Calculations on Mo2TeSe3 (P3m1) with r2SCAN+rVV10 yield a theoretical energy gap of 0.8 eV. As measured, Mo2TeSe3 (alloy, P63/mmc) has an optical gap of 1.42 eV (1 layer, photoluminescence peak).